DFT results

Ga2AlN3 (P3m1, trigonal), +3% uniaxial strain along [0001] | DD-RSH-CAM | computed energy band gap: 3.81 eV [experimental value: Ga2AlN3 (alloy, P63mc): band gap 4.09 eV (film, photoluminescence peak)]
ScInW2N6 (Pm, monoclinic), -3% biaxial strain in the (100) plane | r2SCAN | computed smallest direct gap: 1.850 eV